compound, symmetry, case, method, remark, result, measured
MgSn5Te6, C2/m, -, MACE-MPA-0 (machine-learned potential), without LO-TO splitting, highest Γ-point phonon frequency 148 cm-1, -
trigonal W3ZrS7Te, P3m1, P = 1 GPa, rev-vdW-DF2, -, V/N 19.3 Å3/atom, -
rhombohedral In4Al3P5As2, R3m, -, HSE06, -, V/N 24.0 Å3/atom, -
rhombohedral Ca4N2HCl, R-3m, -, GGA-PBEsol, -, formation energy from the elements -1.28 eV per atom, -
tetragonal KBaTeF, P4/nmm, -, r²SCAN, -, "calculated direct gap Eg,dir 2.497 eV", -
HfZrTi2Nb4Ge4, Amm2, -, GGA-PBEsol, -, electronic DOS in a window of about ±0.4 eV centered on the Fermi energy 0.549 states/eV per atom, -
rhombohedral MgMnCo2, R-3m, -, PBEsol+DMFT, -, maximum dynamically screened moment of a d shell in the paramagnetic state 3.065 Bohr magnetons; maximum instantaneous local moment of a d shell 3.326 Bohr magnetons, -
InGaAl4Se6, Cm, +3.38% shear strain between [010] and [001], r²SCAN+rVV10, -, mh* (harmonic average over directions) 1.347 m0, -
triclinic C18H14O2S2, P-1, P = 4 GPa, rev-vdW-DF2, doubtful, mh* (harmonic average over directions) 1.244 m0, -
VSn2S4Se2, Cm, spins ferromagnetic, LDA, -, electronic DOS in a window of about ±0.4 eV centered on the Fermi energy 0.474 states/eV per atom; spin polarisation of the electronic states near the Fermi level 34.44 %; maximum site-projected spin moment 0.688 Bohr magnetons, -
Rb2Ga2As2O, C2/m, -, PBEsol+D3(BJ), -, formation energy from the elements -0.87 eV per atom, -
La4AgZn2Al, C2, -, WC, doubtful: it includes the strain energy of another functional's geometry, formation energy from the elements -0.24 eV per atom, -
monoclinic HfZrGe2O8, Pm, -, HSE06, -, "calculated direct gap Eg,dir 5.812 eV", -
monoclinic C6H4Br2O2S, Pc, -, MS0, -, calculated energy band gap 3.60 eV, -
hexagonal PtNi3SiGe, P-6m2, -, rSCAN, -, formation energy from the elements -0.26 eV per atom, -
In2Ga2Al2SbN5, C2, -, GGA-PBEsol, -, V/N 14.6 Å3/atom, -
β-tin monosulfide, Cmcm, (010) plane strained biaxially by +2%, GGA-PBEsol, doubtful, mh* (harmonic average over directions) 0.099 m0, "unstrained SnS (orthorhombic, Pnma): hole mass = 0.95 m_e (density-of-states)"
magnesium metasilicate post-perovskite, Cmcm, uniaxially strained by +1.2% along [100], HSE06, -, V/N 8.2 Å3/atom, unstrained MgSiO3 (Pbca): volume = 10.41 Å³/atom (diffraction)
tetragonal CaFeIrGe2, I-4m2, (100) plane strained biaxially by +0.75%, GGA-PBEsol, -, electronic DOS in a window of about ±0.2 eV centered on the Fermi energy 0.725 states/eV per atom; spin polarisation of the electronic states near the Fermi level -54.09 %; maximum site-projected spin moment 0.941 Bohr magnetons; strain-induced change in total energy 1.236 meV atom⁻¹; mean biaxial stress (tension positive) 1.512 GPa, -
Ca2RuCoSn4, Amm2, +0.5% biaxial strain in the (001) plane, HISS+SOC, -, calculated energy band gap 0.00 eV, -
tetragonal NiCo2Ga3, P4/mmm, -, GGA-PBEsol, -, reflectivity at 589 nm 47.18 %; index of refraction n for 589 nm light 2.491; imaginary part of the refractive index at 589 nm 2.584; index of refraction n for 193 nm light 2.067; imaginary part of the refractive index at 193 nm 3.020, -
orthorhombic MnFe11Pt2Pd2, Amm2, (100) plane strained biaxially by -1.6%, GGA-PBEsol, -, electronic DOS in a window of about ±0.4 eV centered on the Fermi energy 1.112 states/eV per atom; spin polarisation of the electronic states near the Fermi level -32.22 %; maximum site-projected spin moment 3.164 Bohr magnetons; strain-induced change in total energy 4.479 meV atom⁻¹; mean biaxial stress (tension positive) -3.727 GPa, -
ilmenite-type ZnGeO3, R-3, +4.5% shear strain between [1-100] and [0001], LDA, doubtful, mh* (harmonic average over directions) 2.300 m0, -
trigonal Ti6Pb2O, P-3m1, -, PET-MAD-S 1.6 (machine-learned potential), -, bulk modulus B0 110 GPa, -